## RbPb₂Br₅ [I4/mcm], after r2SCAN+rVV10 structural relaxation
G0W0 from r2SCAN, plus r2SCAN's shift by spin-orbit coupling results
calculated smallest direct gap: 4.26 eV
expt.: optical gap 3.51 eV (tetragonal layered, powder, optical absorption spectroscopy)

## pyrite-type MnSe2 [Pa-3], on the r2SCAN structure
G0W0 from r2SCAN+U results
calculated smallest direct gap: 2.00 eV

## palmierite-type barium orthovanadate, structure relaxed at the r²SCAN level
LC-ωPBE results
calculated smallest direct gap: 11.14 eV
expt.: band gap 3.8 eV (powder, diffuse reflectance)

## fluorite thorium(IV) oxide
B3LYP results
calculated smallest direct gap: 6.54 eV
expt.: band gap 5.4 eV (fluorite (cubic), single crystal, spectroscopic ellipsometry)